Computed values

| Compound | Symmetry | System | experimental value | Functional | Remark | Result |
|---|---|---|---|---|---|---|
| Sc5Sb2P2Se | #12 | - | - | PET-OMat-S (machine-learned potential) | - | formation energy per atom -1.3 eV per atom |
| Pt-In compound Pt4In | #87 | (100) slab, d_slab = 9.4 Å | - | r2SCAN | - | computed band gap 0.0 eV |
| Cu2GeSe3 (copper germanium selenide) | #157 | Va_Se^{0} (next to 2 Cu and 2 Ge), 36-atom simulation cell, with respect to the elemental phases | - | r²SCAN+SOC | doubtful: it includes the strain energy of another functional's geometry | ΔE_f 0.5 eV |
| Sr4Mg3 | Cmmm | Cu substituting for Mg, 1 in 12 | - | r²SCAN+rVV10 | - | density of electronic states g(E) within roughly 0.4 eV on either side of the Fermi level 0.977 states/eV per atom |
| Ba2YO3F | #129 | (100) slab, d_slab = 6.5 Å | - | SevenNet-0 (machine-learned potential) | - | surface energy σ 0.7 J/m2 |
| Fr3Cu2AgSb2 | C2/m | - | - | PBEsol | doubtful: the cell and its end members may not have kept one structure | formation energy referenced to the R-3m phases of Fr3Ag3Sb2 and Fr3Cu3Sb2 -0.853 meV/atom |
| Sr2CuO2Br | R-3m | (11-20) surface, 4.0 Å film | - | PBEsol | - | electron affinity 1.7 eV |
| Se3S5 | #1 | - | - | rev-vdW-DF2 | - | K_0 15 GPa |
| tantalum aluminum boride (TaAlB) | #63 | (100) slab, d_slab = 6.6 Å | - | HSE06 | - | computed band gap 0.0 eV |
| VGe2 (vanadium digermanide) | #180 | - | - | HSE06 | - | formation energy per atom -0.2 eV per atom |
| strontium palladium gold silicide (SrPdAuSi2) | #119 | (100) slab, d_slab = 8.7 Å | - | GAM | doubtful: it includes the strain energy of another functional's geometry | surface energy σ 0.8 J/m2 |
| rutile-type silicon dioxide | - | O_i^{0}, 24 atoms per supercell | undoped SiO2 (P42/mnm): optical gap 8.75 eV (single crystal, 290 K, optical absorption threshold) | B3LYP | - | computed max. energy gap near E_F 8.081 eV; computed energy separation between the highest filled and lowest empty states 8.081 eV |
| barium calcium gallium silicide (BaCaGa2Si2) | #194 | Va_Ca^{0}, 36 atoms per supercell | - | LDA | - | density of electronic states g(E) within roughly 0.4 eV on either side of the Fermi level 0.360 states/eV per atom |
| Ca-Pt-Ga compound CaPtGa2 | #63 | (010) slab, d_slab = 5.0 Å | - | SevenNet-0 (machine-learned potential) | - | surface energy σ 0.5 J/m2 |
| 3R-silver indium oxide | - | Ca_Ag, substituted fraction x = 1/7 | undoped AgInO2 (α, delafossite, R-3m): band gap 1.92 eV | HSE06 | - | computed max. energy gap near E_F 1.540 eV; computed energy separation between the highest filled and lowest empty states 0.000 eV |
| LaIrGeN | P4/nmm | (100) surface, 12.1 Å film | - | PBEsol | - | vacuum work function 3.3 eV |
| Fe-Co compound Fe2Co3 | - | slab cut parallel to the (0001) plane, ~8 Å thick ({111} of the parent cubic lattice) | - | N12 | - | vacuum work function 4.0 eV |
| Mn-Ru-Ir compound MnRu3Ir2 | #10 | - | - | TASK | - | net magnetic moment μ 0.3 μB per atom |
| Ni2AuSe3 | P-3m1 | Pt substituting for Ni (6-fold site), 1 in 12 | - | HSE06 | - | density of electronic states g(E) within roughly 0.4 eV on either side of the Fermi level 0.161 states/eV per atom |
| Sn2Se3 | R-3m | sheet, 3 layers | - | PBEsol+D3(BJ) | - | vacuum work function 4.9 eV |
| NaLiRaSnSe4 | #82 | - | - | PBEsol | - | volume per atom 28 Å³ per atom |
| Cu2ZnSiSSe3 | #8 | (010) slab, d_slab = 15.4 Å | - | LDA | - | ionisation energy 5.5 eV |
| Ag4SnSb | P4/mmm | - | - | vdW-DF3-opt1 | - | density of electronic states g(E) within roughly 0.2 eV on either side of the Fermi level 0.354 states/eV per atom |
| Ta-Nb-Mn compound TaNb4Mn5 | #123 | (101) slab, d_slab = 11.9 Å | - | r2SCAN | - | ⟨d_NN⟩ 2.526 Å; film thickness measured between the outermost atomic centers 11.12 Å; shortest interatomic distance 2.359 Å |